First-principles data

formula; space group; case; lab value; method; remark; result
monoclinic GaAl7Sb2As6; Pm, #6; -; -; OFR2; -; harmonic mean of the directional hole effective masses 0.231 m_0
tetragonal AgAlSiS4; I-4, #82; -; -; PET-OMAD-S (machine-learned potential); without LO-TO splitting; highest optical phonon frequency at Γ 513 1/cm
IrCoNi4Al6; I4mm; -; -; DFT (LDA); doubtful: it includes the strain energy of another functional's geometry; formation energy from the elements -0.7 eV per atom
Zr12AlGaO2; R-3; +1.5% biaxial strain in the (0001) plane; -; DFT-r2SCAN; -; atomic volume 20 Å³ per atom
monoclinic GaBiSe2; C2/c, #15; -; -; DFT-r2SCAN; -; density of states within about 0.4 eV of the Fermi energy 0.141 states/eV per atom
MnW5; Cmmm; spins alternating (001) planes; -; DFT-PBEsol; -; atomic volume 15 Å³ per atom
MgSc3Ni2; P4/mmm; -; -; DFT-HSE06; doubtful: it includes the strain energy of another functional's geometry; formation energy from the elements -0.4 eV per atom
AgAu2CoIn2; P3m1; -; -; DFT-r2SCAN; -; formation energy from the elements 0.1 eV per atom
tetragonal LiCd2InSe4; I-42m, #121; -1.5% isotropic strain within the (001) plane; -; DFT-r2SCAN; -; "harmonic mean of the directional hole effective masses 0.371 m_0; strain energy E_s 1.606 meV atom⁻¹; half-trace of the in-plane stress tensor (compression negative) -0.606 GPa"
tetragonal Hf3ZrO8; I-42m, #121; +1% isotropic strain within the (001) plane; -; DFT-r2SCAN; -; "a-axis lattice constant 5.118 angstrom; c lattice constant 10.37 angstrom; volumetric mass density 9.225 g/cm3; average nearest-neighbor distance 2.070 angstrom; d_min(Zr–first shell) 2.083 angstrom; d_max from Zr to its first coordination shell 2.083 angstrom"
guanajuatite (Bi2Se3); -; biaxially strained by +1.5% in the (001) plane, cell otherwise fixed; unstrained Bi2Se3 (R-3m): electron mass 0.16 m_e (density-of-states, from transport, extrapolated to band edge); DFT-r2SCAN; -; effective mass of electrons 0.30 m_0
monoclinic C2H8N2; P2_1/c, #14; -; a = 5.102, b = 7.197, c = 5.535 Å (274 K, X-ray diffraction, on the paper's own axes); HSE06+D3; -; "a-axis lattice constant 5.002 angstrom; b 5.110 angstrom; c lattice constant 7.078 angstrom; volumetric mass density 1.182 g/cm3; average nearest-neighbor distance 1.056 angstrom; interaxial angle β in the conventional cell 111.1 deg"